Calculated properties

A sheet of Si3H (-2% biaxial strain in its plane) was studied in PET-MAD-S 1.6 (machine-learned potential) (remark: without LO-TO splitting), where its maximum zone-center phonon frequency (no LO-TO splitting) equals 2162 cm-1.

Within DFT (LDA), Sc$_2$AlP$_3$ (No. 187) (at p = 2.5 GPa) is found to have a calculated VBM–CBM gap of 0.00 eV.

Li$_2$ZrWO$_6$ (No. 146) (ε$_{biax}$ = -4.5% in the (0001) plane, all other strains zero) was studied in HSE06@PBE, where its calculated minimum direct band gap equals 5.177 eV.

In the lab, BaSe (Fm-3m) shows a volume of 35.94 Å³/atom (diffraction). Within DFT-PBEsol, rock-salt BaSe (Fm-3m) is found to have a volume of 35.1 Å^3/atom.